Simulation summary

| crystal | symmetry | system | experiment | method | atomic volume [Å³/atom] |
|---|---|---|---|---|---|
| K2NiF4-type Ba$_{2}$O$_{4}$Zr | - | uniaxial strain ε = +1% along [100] | unstrained Ba2O4Zr (I4/mmm): volume 17.16 Å³/atom (diffraction) | rigid-ion Morse (force field) | 17.1 |
| ordered ScTe$_{0.5}$S$_{0.5}$ | R3m | -2% isotropic strain within the (11$\bar{2}$0) plane | - | BEEF-vdW | 20.8 |